We ran r2SCAN on Ti2CN (space group No. 166) and found that its volume is 9.8 Å³ per atom.
We ran r2SCAN on lanthanum zirconate pyrochlore and found that its volume is 14.4 Å³ per atom. Measurements on La2Zr2O7 (Fd-3m) find a volume of 14.26 Å³/atom (diffraction).
When GaTa4Si (space group No. 97) is calculated with r2SCAN, the volume is 16.4 Å³ per atom.
When ZnUAs2 (space group No. 129) is calculated with r2SCAN, the volume is 20.4 Å³ per atom.
When Aurivillius-phase barium bismuth tantalate (space group No. 139) is calculated with r2SCAN, the volume is 13.7 Å³ per atom. In experiments on it, the volume is 14.09 Å³/atom (diffraction).
When Th2Al (space group I4/mcm) is calculated with r2SCAN, the volume is 28.2 Å³ per atom.
We ran r2SCAN on Ga4CaO7 (space group No. 15) and found that its volume is 13.5 Å³ per atom. In the lab, it shows a volume of 13.36 Å³/atom (diffraction).
When ScCuSrTe3 (space group No. 63) is calculated with r2SCAN, the volume is 28.1 Å³ per atom.
We ran r2SCAN on HfY4N5 (space group No. 12) and found that its volume is 13.9 Å³ per atom.
When hafnium digermanide (HfGe2) (space group No. 63) is calculated with r2SCAN, the volume is 17.8 Å³ per atom. As measured, it has a volume of 18.03 Å³/atom (diffraction).
When Bi2SeS2 (space group R-3m) is calculated with r2SCAN+D4, the volume is 27.4 Å³ per atom.
When Y3Ba4F17 (space group No. 1) is calculated with r2SCAN, the volume is 14.9 Å³ per atom.
When GaTi4C3 (space group No. 194) is calculated with r2SCAN, the volume is 11.9 Å³ per atom.
When Al6TiLi (space group No. 225) is calculated with r2SCAN, the volume is 15.6 Å³ per atom.
When Tc2LaGe2 (space group No. 139) is calculated with r2SCAN, the volume is 19.4 Å³ per atom.
We ran r2SCAN on ordered Mg0.5Zn0.5S (space group No. 115) and found that its volume is 21.1 Å³ per atom.
When ordered Bi2Se1.5S1.5 (space group No. 160) is calculated with r2SCAN+D4, the volume is 27.8 Å³ per atom.
We ran r2SCAN+rVV10 on Bi2Ca (space group No. 63) and found that its volume is 30.6 Å³ per atom. In experiments on it, the volume is 30.82 Å³/atom (diffraction).
When TaSc3N4 (space group No. 194) is calculated with r2SCAN, the volume is 11.0 Å³ per atom.
When alpha2-trititanium aluminide is calculated with r2SCAN, the volume is 16.6 Å³ per atom. Experimentally, it has a volume of 16.72 Å³/atom (300 K, diffraction).
When L12 GaFe3 is calculated with r2SCAN, the volume is 12.1 Å³ per atom. Experimentally, it has a volume of 12.45 Å³/atom (diffraction).
We ran PBEsol on Ti2WSi6 (space group C222) and found that its volume is 13.6 Å³ per atom.
When B1 yttrium nitride is calculated with r2SCAN, the volume is 14.7 Å³ per atom. In the lab, it shows a volume of 14.50 Å³/atom (diffraction).
We ran PBEsol on K2HfO3 (space group Pnma) and found that its volume is 17.4 Å³ per atom.
We ran r2SCAN on LiCu4 (space group I4/m) and found that its volume is 11.6 Å³ per atom.
When zircon-type hafnium silicate is calculated with r2SCAN, the volume is 10.8 Å³ per atom. In experiments on it, the volume is 10.73 Å³/atom (diffraction).
When Ti2Sr2Sb2OF2 (space group No. 139) is calculated with r2SCAN, the volume is 19.8 Å³ per atom.
We ran r2SCAN on ordered Ba0.5Sr0.5Pb3 (space group No. 160) and found that its volume is 33.3 Å³ per atom.
When barium trisulfide (BaS3) (space group No. 113) is calculated with r2SCAN, the volume is 25.2 Å³ per atom. As measured, BaS3 (P21212) has a volume of 24.16 Å³/atom (diffraction).
When PrFe4B4 (space group P42/n) is calculated with r2SCAN, the volume is 11.0 Å³ per atom.
We ran r2SCAN on lead metaantimonate (PbSb2O6) (space group No. 162) and found that its volume is 14.7 Å³ per atom. Measurements on it find a volume of 14.54 Å³/atom (diffraction).
We ran r2SCAN on GaHf3C2 (space group No. 194) and found that its volume is 15.0 Å³ per atom.